Simulation summary

DFT (PBE) gives Cr6Cu2CN in Fm-3m a calculated bandgap of 0.0 eV. PBE+D3(BJ) gives As replacing Te (6-fold site) in rhombohedral Sb$_{2}$Te$_{3}$ in R$\bar{3}$m (substituted fraction x = 1/21) a substitution energy of 0.6 eV. PET-MAD-S 1.6+D3(BJ) (machine-learned potential) predicts that Bi$_{2}$O$_{2}$Se in I4/mmm has a mean atomic volume of 18 Å³ per atom. In experiments on it, the volume is 18.49 Å³/atom (diffraction). DFT (r2SCAN) predicts that a 2D slab of Hf$_{3}$Se$_{4}$STe has an EA of 4.9 eV. PET-MAD-S 1.6 (machine-learned potential) gives Ti substituting for Sc in C15 ScAl2 in Fd-3m (1 in 8) a substitution energy of 0.7 eV. DFT (LDA) gives the (100) face of orthorhombic PtSi in Pnma (t$_{film}$ = 8.4 Å) a workfunction of 5.2 eV. Experimentally, PtSi (Pnma) has a work function of 4.97 eV. DFT (PBEsol) gives the (001) face of Mg$_{4}$Ni$_{3}$ in C2/m (t$_{film}$ = 5.3 Å) a density of states N(E) averaged over approximately E$_{F}$ ± 0.2 eV of 0.773 states/eV per atom. PBE+D3(BJ) gives a 2D slab of Bi$_{2}$ScSbSe$_{2}$Te$_{4}$ in Pm (1 layer thick) a ΔH$_{f}$ of -0.4 eV per atom. DFT (PBEsol) predicts that the (11$\bar{2}$0) face of RuIr in R$\bar{3}$m (t$_{film}$ = 5.4 Å) has a workfunction of 4.9 eV. HSE06@PBE gives a 2D slab of Sb$_{4}$S$_{3}$Te$_{3}$ in C2/m (2-layer) an EA of 4.4 eV. revPBE+D3(BJ) predicts that the (11-20) surface of InAlN2 in P3m1 (5.0 Å film) has an IP of 5.0 eV. DFT (PBE) gives the neutral Zr vacancy (site 3 of 3) in Zr$_{4}$CN$_{3}$ in P4/mmm ((001) biaxial strain ε = +2.4%, 32-atom cell, relative to the pure elements) (remark: doubtful: it includes the strain energy of another functional's geometry) an E$_{f}$ of 4.7 eV. MACE-MPA-0 (machine-learned potential) gives PdNiGe$_{2}$ in Pmn2$_{1}$ a G$_{H}$ of 44.25 GPa, a Young's modulus (Voigt–Reuss–Hill average) of 118.1 GPa, a Hill-averaged Poisson ratio of 0.335, a longitudinal wave speed c$_{L}$ in a polycrystal of 4.579 km s⁻¹, a v$_{t}$ (polycrystal) of 2.281 km s⁻¹ and a Debye temperature from elastic constants of 307.9 K. rVV10 predicts that the neutral Si vacancy in MgZnSiO$_{4}$ in Imma (supercell of 28 atoms) (remark: doubtful: the run may have ended in a false, metastable or unconverged electronic or spin state) has a net spin magnetisation per cell of 1.965 μB and a maximum atom-resolved spin moment of 0.285 μB. SevenNet-l3i5+D3(BJ) (machine-learned potential) predicts that Bi2SnGeO7 in Imma (remark: doubtful: the cell and its end members may not have kept one structure) has a formation energy referenced to the Fd$\bar{3}$m phases of Bi$_{2}$Sn$_{2}$O$_{7}$ and Bi$_{2}$Ge$_{2}$O$_{7}$ of 0.983 meV atom⁻¹. DFT (PBE) predicts that WCrPN in P3m1 (remark: doubtful) has a mean atomic volume of 11 Å³ per atom. PBE+D3(BJ) gives a 2D slab of ZrSn$_{2}$PtSe$_{8}$ in P2/m (2-layer) an EA of 5.3 eV. PBEsol+D3(BJ) gives Si replacing Bi (3-fold site) in beta-BiI (substituted fraction x = 1/12) (remark: doubtful) a net spin magnetisation per cell of 0.500 μB and a maximum atom-resolved spin moment of 0.231 μB. DFT (PBE) predicts that Ge replacing Sb (site 3 of 3) in Al$_{4}$AsSb$_{3}$ in R3m (+3% (0001) biaxial strain ({111} of the parent cubic lattice), 1 out of 12 replaced) has a calculated max. energy gap near E$_{F}$ of 0.315 eV and a calculated energy gap between occupied and unoccupied states of 0.000 eV. DFT (LDA) gives a neutral Al vacancy (site 1 of 4) in Al4P3As in R3m (32-atom cell) (remark: doubtful) a calculated max. energy gap near E$_{F}$ of 0.926 eV. DFT (PBEsol) predicts that a (110) film of LaSe (about 8 Å thick, with Lu for the outermost La) has a workfunction of 3.4 eV. DFT (LDA) gives the (100) face of CaBe$_{2}$Ge$_{2}$ in P4/nmm (t$_{film}$ = 4.0 Å) a workfunction of 3.9 eV. DFT (LDA) predicts that a 2D slab of Bi$_{2}$Te$_{2}$S in R3m (2-layer) has a hole effective mass m$_{h}$* harmonically averaged over directions of 0.291 m_e. revPBE gives the (110) face of double perovskite Ba$_{2}$CaOsO$_{6}$ (t$_{film}$ = 11.9 Å) a net spin moment of 0.2 μB per atom. DFT (PBEsol) gives the neutral O vacancy in Ba$_{2}$WReO$_{6}$ in Fm$\bar{3}$m (supercell of 30 atoms) (remark: doubtful) a density of states N(E) averaged over approximately E$_{F}$ ± 0.4 eV of 0.345 states/eV per atom. DFT (PBEsol) predicts that Cd replacing In in InGa$_{2}$AsSb$_{2}$ in I$\bar{4}$m2 (substituted fraction x = 1/5) (remark: doubtful) has a net spin magnetisation per cell of 0.159 μB and a maximum atom-resolved spin moment of 0.008 μB. DFT (PBEsol) gives the (110) surface of MgLiSn in F-43m (9.0 Å film) a workfunction of 3.8 eV. DFT (PBE) gives the (010) face of GeHfO$_{4}$ in P2$_{1}$/m (t$_{film}$ = 5.8 Å) an IP of 7.5 eV. rev-vdW-DF2 predicts that Bi replacing Te (next to 6 Ge) in Ge$_{2}$As$_{2}$Te$_{5}$ in P$\bar{3}$m1 (5% Bi-doped) has a calculated energy gap between occupied and unoccupied states of 0.000 eV. DFT (LDA) predicts that the (111) face of diamond-cubic Ge in Fd$\bar{3}$m (H-capped slab of thickness 10.0 Å) has a surface formation energy with respect to the bulk and H$_{2}$ molecules of 0.166 J/m2. SevenNet-l3i5+D3(BJ) (machine-learned potential) gives Cl replacing Se (site 3 of 4) in Hf$_{3}$ZrSe$_{8}$ in P$\bar{3}$m1 (substituted fraction x = 1/24) a substitution energy of -0.7 eV. DFT (PBEsol) gives the (010) face of ScGaN$_{2}$ in Pmmn (t$_{film}$ = 9.0 Å) an IP of 4.3 eV.